Simulation summary

With optPBE-vdW, we obtain for YbLa2O4I (P4/mmm, no. 123) a density of states within about 0.2 eV of the Fermi energy of 0.689 states/eV per atom.

Calculations on NbVO5 (P4/nmm, no. 129) with HSE06 hybrid DFT yield a computed band gap of 3.05 eV.

Calculations on CoCuO4 (I4_1md, no. 109) (at a pressure of 12 GPa) with MACE-MPA-0 (machine-learned potential) yield an atomic volume of 9.0 A^3/atom.

Calculations on Hf4CN2 (P1) with DFT (PBEsol) yield an atomic volume of 13.3 A^3/atom.

Calculations on HfTaNb (P3m1, no. 156) with DFT-LDA yield a density of states within about 0.2 eV of the Fermi energy of 1.282 states/eV per atom and a mean Fermi speed of 3.053 10⁵ m/s.

With r²SCAN+D3(BJ), we obtain for In3Se4 (R-3m, no. 166) (at a pressure of 3 GPa) an atomic volume of 23.7 A^3/atom.

With DFT-LDA, we obtain for LiN3 (lithium azide) (R-3m, no. 166) (+3.38% shear, axes [0001] and [1-100]) a strain energy E_s of -0.967 meV per atom and a shear stress σ_s of -0.837 GPa.

Experimentally, unstrained BaMgF4 (Cmc21) has a volume of 14.53 Å³/atom (250 K, diffraction). Calculations on BaMgF4 (Cmcm) (+2% uniaxial strain along [010]) with r2SCAN meta-GGA yield an atomic volume of 14.3 A^3/atom.

With PET-OMAD-S (machine-learned potential), we obtain for V3Sb (Cmcm) an incompressibility of 150 GPa.

With MACE-MPA-0 (machine-learned potential), we obtain for RbMoBr6 (R-3m, no. 166) (remark: without LO-TO splitting) a highest-frequency Γ mode without LO–TO splitting of 221 1/cm.

With WC, we obtain for Sr3Zn4Si2 (C2/m, no. 12) (at a pressure of 6 GPa) a density of states within about 0.2 eV of the Fermi energy of 0.374 states/eV per atom.

With PET-OMat-S (machine-learned potential), we obtain for ordered RhAl1.5In1.5 (Pmc2_1, no. 26) (at a pressure of 4 GPa) an atomic volume of 18.0 A^3/atom.

With PET-OMat-S (machine-learned potential), we obtain for K3WO4F (P-43m) a polycrystalline longitudinal elastic wave velocity v_l of 3.415 km s⁻¹, a polycrystalline transverse sound velocity of 1.687 km s⁻¹ and a Debye temperature derived from elastic moduli of 203.9 K.

With SOGGA, we obtain for Mn3Ni5 (Cmmm) a net spin moment of 1.64 μ_B/atom.

Calculations on Mn2Cl2BrI (R3m, no. 160) (uniaxially strained by +1% along [0001]) with rev-vdW-DF2 yield an atomic volume of 26.2 A^3/atom.

Calculations on HfZrO2Se2 (Pmm2, no. 25) (at a pressure of 6 GPa) with DFT (PBEsol) (remark: doubtful) yield a static ε_r of 42.2.

With r2SCAN meta-GGA, we obtain for KMoOsO6 (P312, no. 149) (lattice parameters set to KCrOsO6 values) (remark: doubtful: two programs disagree under PBEsol) a net spin moment of 0.33 μ_B/atom.

Calculations on MoCu3RuNi3 (Pmm2, no. 25) with vdW-DF-cx yield a density of states within about 0.4 eV of the Fermi energy of 1.128 states/eV per atom.

With rSCAN, we obtain for C7H5N (benzonitrile) (Pc, no. 7) (remark: doubtful: it includes the strain energy of another functional's geometry) a formation energy of 0.13 eV/atom.

Calculations on NaCaScF6 (P3) with DFT (PBEsol) (remark: doubtful) yield a hole eff. mass (directional harmonic avg.) of 4.734 m_e.

Calculations on In2Ga2P3As (Pm, no. 6) (+0.75% equibiaxial strain in (001)) with DFT (PBEsol) (remark: doubtful: the gap is so narrow that the bands may be inverted) yield a CBM effective mass of 0.05 m_e.

Calculations on YAgTe2 (C2/m, no. 12) with DFT (PBEsol) yield an atomic volume of 29.1 A^3/atom.

With HSE06 hybrid DFT, we obtain for Ti5W4Ir (P4/mmm) a density of states within about 0.2 eV of the Fermi energy of 0.951 states/eV per atom, a polycrystalline shear modulus in the Voigt-Reuss-Hill approximation of 54.07 GPa, a Young's modulus (Voigt–Reuss–Hill average) of 149.8 GPa, an elastic stiffness constant C11 of 280.5 GPa, an elastic stiffness constant C12 of 212.4 GPa and an elastic stiffness constant C13 of 173.9 GPa.

With DFT (PBEsol), we obtain for Zr6ZnSb2 (P-62m, no. 189) (at a pressure of 2 GPa) an atomic volume of 21.0 A^3/atom.